V4Ba3O13 (C2/c) by PBE0 → static dielectric constant 10 [experiment: static permittivity 9.6 (polycrystal, microwave dielectric measurement)]
chalcopyrite GaCuS2 by r2SCAN+D4 → static dielectric constant 10 [experiment: static permittivity 7.6]